DFT results

1. Se (C2/c): r2SCAN+D3(BJ) volume 29.4 Å³ per atom [observed: Se (P21/c): volume 29.25 Å³/atom (150 K, diffraction)]
2. hexagonal CoNi$_{7}$ (P-6m2): EAM (force field) volume 11.0 Å³ per atom
3. Z phase (NbCrN), -0.8% biaxial strain in the (100) plane: SOGGA volume 10.7 Å³ per atom [observed: unstrained NbCrN (P4/nmm): volume 11.36 Å³/atom (diffraction)]
4. monoclinic Bi$_{2}$Si$_{2}$O$_{7}$ (C2/m): MACE-MPA-0 (machine-learned potential) volume 14.3 Å³ per atom
5. CrCu3 (Pmmn), -2% biaxial strain in the (001) plane: GGA-PBEsol volume 11.9 Å³ per atom
6. TlRhS2 (R3m): GGA-PBEsol volume 19.7 Å³ per atom
7. Ca2PbO3 (P-3m1): HSE06 hybrid DFT volume 15.1 Å³ per atom
8. trigonal Ga$_{2}$AlNP$_{2}$ (P3m1): BEEF-vdW volume 17.8 Å³ per atom
9. trigonal CoAu$_{4}$Cu$_{5}$ (P3m1): GGA-PBEsol volume 14.1 Å³ per atom
10. monoclinic TiW$_{5}$ (C2/m): PET-OMAD-S (machine-learned potential) volume 15.6 Å³ per atom
11. monoclinic IrMn$_{3}$Ag$_{2}$ (Pm): CHGNet 0.3.0 (machine-learned potential) (remark: doubtful) volume 15.3 Å³ per atom
12. C8H28F10N4O2Ti2 (P21/c), at 2.5 GPa: GGA-PBEsol (remark: not the ground state; doubtful) volume 7.5 Å³ per atom [observed: C8H28F10N4O2Ti2 (P21/c) at ambient pressure: volume 8.26 Å³/atom (293 K, diffraction)]